Simulation summary

TaVMo2P4 in Pmm2 by PBEsol → formation energy -0.85 eV/atom
VPt3 in Pm-3m by PBE → density of states within about 0.2 eV of the Fermi level 1.133 states/eV per atom, spin polarisation near the Fermi level 72.49 %, largest spin moment on one atom 1.442 μB; vs lab value: VPt3 (phase not stated): ordered moment = 1 μB (for V, 1.7 K, atomically ordered)
Zn2SSe in P-4m2, -1% (001) biaxial strain by PBE (remark: without LO-TO splitting) → highest zone-center phonon frequency 274 cm-1
MnFeCo3Pd3 in Pmmm by LDA → density 10.57 g/cm³, mean distance to the nearest neighbour 2.510 Å, lattice constant a 3.612 Å, lattice constant b 3.642 Å, lattice constant c 7.247 Å, mean distance from the Pd site to its 12 nearest neighbours 2.578 Å
HfZr2SiO8 in P-4m2, fixed HfZr2TiO8 cell by PBEsol → mean electron effective mass 0.36 m_e
HfWC2 in P4/mmm by PET-MAD-S 1.6 (machine-learned potential) → volume 11.1 Å³/atom
KMo2AgC2 in P-6m2, +1.5% strain along [0001], no Poisson relaxation by PBE → density of states within about 0.2 eV of the Fermi level 0.660 states/eV per atom, energy relative to the unstrained cell 1.583 meV/atom, uniaxial stress, positive in tension 2.679 GPa
GST124 (GeSb2Te4) in R-3m by PBEsol → lattice constant a 4.245 Å, lattice constant c 38.82 Å, density 6.798 g/cm³, mean distance to the nearest neighbour 2.980 Å, shortest distance from Sb to its first shell of neighbours 3.016 Å, longest distance from Sb to its first shell of neighbours 3.132 Å; vs lab value: a = 4.24, c = 41.125 Å (stable, layered), density = 6.467 g/cm³ (stable, layered, calculated from lattice parameters)
ZnSn3O4 in Pmm2 by PBE+D3(BJ) → formation energy -1.24 eV/atom
K2VNbO6 in Pm by PBE (remark: doubtful: it includes the strain energy of another functional's geometry) → formation energy -2.36 eV/atom
MgZrOs2C4 in P4mm by PET-OMAD-S (machine-learned potential) → volume 11.9 Å³/atom
WO3 in Pm-3m, -1% biaxial strain in the (001) plane by GW (G0W0 from PBE) → calculated band gap 1.08 eV; vs lab value: unstrained WO3 (P21/c): band gap = 2.62 eV
θ-TaN in P-6m2 by PET-OMAD-S (machine-learned potential) → volume 10.6 Å³/atom; vs lab value: volume = 10.78 Å³/atom (diffraction)
GaSb2BN4 in Pmm2 by rev-vdW-DF2 → density of states within about 0.2 eV of the Fermi level 0.336 states/eV per atom
2H-tungsten diselenide in P63/mmc, +3% (0001) biaxial strain by GFN1-xTB (tight binding) → volume 19.8 Å³/atom; vs lab value: unstrained WSe2 (P63/mmc): volume = 20.15 Å³/atom (diffraction)
AgMg2GaS4 in Pmn21 by PBEsol+D3(BJ) (remark: doubtful: it includes the strain energy of another functional's geometry) → formation energy -1.02 eV/atom